r²SCAN predicts that the (100) surface of Co2NiSi6 in Immm (5.7 Å film) has a vacuum work function of 4.98 eV.
PBE+D3(BJ) predicts that WTeS in C2/m has a lattice parameter along the a axis of 26.93 Å, a unit-cell parameter b of 3.317 Å, a lattice parameter c of 5.669 Å, a ρ of 9.073 g cm⁻³, a mean NN distance of 2.502 Å and a lattice parameter β (conventional cell) of 96.77 °.
PW91 gives the (001) face of PdSi in No. 129 (10.1 Å slab) (remark: doubtful: it includes the strain energy of another functional's geometry) a surface energy γ of 0.91 J m-2.
PW91 gives the Ga_Si defect (site 1 of 2) in SnHfSi2O8 in No. 119 (1-in-6 replacement) (remark: doubtful: it includes the strain energy of another functional's geometry) a ΔE_sub of 5.59 eV.
GGA-PBE gives monoclinic KO3Cl in P21/m a calculated largest gap near EF of 5.498 eV and a calculated HOMO-LUMO energy gap ΔEHL of 5.498 eV. As measured, it has a band gap of 8.0 eV (reflection and photoemission yield spectra).
GGA-PBEsol gives the (110) face of ordered Sc0.5In0.5N in No. 123 (9.1 Å slab) a surface energy γ of 1.04 J m-2.
r²SCAN predicts that a neutral Mg vacancy (site 1 of 3) in MgZnO2 in P3m1 (48-atom cell) (remark: doubtful: the moment doesn't fit the electron count, so bands are partly filled on this k-mesh) has a calculated largest gap near EF of 2.840 eV and a calculated HOMO-LUMO energy gap ΔEHL of 0.000 eV. When Mg0.5Zn0.5O (alloy) is measured, the band gap is 4.5 eV (film).
GGA-PBE predicts that TaVC2 in No. 123 has a lattice parameter along the a axis of 3.081 Å, a lattice parameter c of 4.333 Å, a ρ of 10.33 g cm⁻³, a mean NN distance of 2.167 Å and a shortest nearest-neighbor distance of 2.167 Å.
GGA-PBEsol predicts that Pd3NiIr4Ge3Si5 in No. 6 has an average distance from Ni to its 10 nearest neighbors of 2.631 Å and an average distance from Pd to its 10 nearest neighbors of 2.657 Å.
GGA-PBE gives the (11-20) face of WTiN2 in No. 187 (8.5 Å slab) a vacuum work function of 4.26 eV.
DFT-LDA predicts that the (100) surface of SrLaCuO4 in I4mm (9.5 Å film) has a vacuum work function of 4.39 eV.
GGA-PBE predicts that a (010)-oriented slab of AlGa2NP2 (~7 Å thick, indexed on the ordered crystal's axes) has a lattice parameter along the a axis of 5.128 Å, a unit-cell parameter b of 12.13 Å, a mean NN distance of 2.048 Å and a z_max − z_min of the atomic positions of 6.218 Å.
GGA-PBEsol gives the (100) face of AlGaInN3 in No. 4 (4.9 Å slab) an electron affinity χ of 4.32 eV.
TPSS gives a neutral Ni vacancy (next to 4 Fe and 8 Ni) in FePtNi6 in P4/mmm (32-atom cell) a density of states within about 0.4 eV of the Fermi energy of 1.151 states/eV per atom, a degree of spin polarisation around EF of -52.75 %, a net spin magnetization integrated over the cell of 27.52 μ_B and a maximum local spin moment of 2.944 μ_B.
SevenNet-l3i5+D3(BJ) (machine-learned potential) predicts that CdSiO3 in No. 12 has a mean atomic volume of 12.1 A^3/atom. As measured, CdSiO3 (P21/c) has a volume of 12.62 Å³/atom (293 K, diffraction).
PET-OMat-S (machine-learned potential) gives the (0001) face of Co9NbTa2 in No. 164 (18.9 Å slab) a surface energy γ of 2.41 J m-2.